DFT results

Within r2SCAN+rVV10, monoclinic Ag2CdSnSeS3 (Pc) is found to have a theoretical band gap of 0.78 eV.
Within HSE, monoclinic Ca7MnV8O16 (C2) is found to have a theoretical band gap of 3.06 eV.
Within GW (G0W0 from r2SCAN), tetragonal Ga2GeS (I-42d) (start: r²SCAN) is found to have a theoretical band gap of 1.80 eV.
rhombohedral SrCeN2 (R-3m) (start: r²SCAN) was studied in GW (G0W0 from r2SCAN), where its theoretical band gap equals 1.60 eV.
Within HSE, orthorhombic Ga4Se3 (Pnnm) is found to have a theoretical band gap of 1.09 eV.
rhombohedral P2Te3 (R-3m) was studied in HSE06+D3, where its theoretical band gap equals 0.00 eV.
FeCo3Ni3 (P63/m) was studied in r²SCAN, where its theoretical band gap equals 0.00 eV.
triclinic CoAl7Si8O28 (P1) was studied in HSE, where its theoretical band gap equals 3.57 eV.
Mg4VO5 (R-3m) was studied in HSE, where its theoretical band gap equals 3.24 eV.
Within r²SCAN, HeTi4Ni6Si2 (Cm) (no spin) is found to have a theoretical band gap of 0.00 eV.
orthorhombic calcium titanium trioxide (Pnma) was studied in r2SCAN+rVV10, where its theoretical band gap equals 2.84 eV. Experimentally, it has a band gap of 3.4 eV (single crystal).
Within HSE, rhombohedral YInSe2 (R-3m) is found to have a theoretical band gap of 1.17 eV.
cubic ordered Mg0.75Hg0.25S (P-43m) was studied in HSE, where its theoretical band gap equals 3.02 eV.
Within HSE, trigonal GdSiI (P-3m1) is found to have a theoretical band gap of 0.00 eV.
Within DD-r2SCANH with spin-orbit coupling, orthorhombic Rb2AgNbSe4 (Fddd) is found to have a theoretical band gap of 3.29 eV.
Y2NiAlGe5 (Amm2) was studied in r²SCAN, where its theoretical band gap equals 0.00 eV.
monoclinic Y3U2O10 (C2/m) was studied in HSE, where its theoretical band gap equals 1.62 eV.
La2Sn2O7 (Fd-3m) was studied in HSEsol, where its theoretical band gap equals 4.59 eV. Experiment gives it a band gap of 4.3 eV (pyrochlore).
Within r²SCAN, orthorhombic Ag7FeCr8Zr8S32 (Fmm2) is found to have a theoretical band gap of 0.00 eV.
monoclinic BaAs2S4 (P21/c) was studied in HSE, where its theoretical band gap equals 2.17 eV.
Within HSE, Na2CdGeS4 (I-4) is found to have a theoretical band gap of 3.44 eV.
Within r²SCAN, monoclinic Ti24Al8C32N (Cm) (without spin polarization) is found to have a theoretical band gap of 0.00 eV.
Within GW (G0W0 from r2SCAN), orthorhombic oxalonitrile (Pbca) (start: r²SCAN) is found to have a theoretical band gap of 8.70 eV.
Within r2SCAN+rVV10, KTe2F9 (P-1) is found to have a theoretical band gap of 5.18 eV.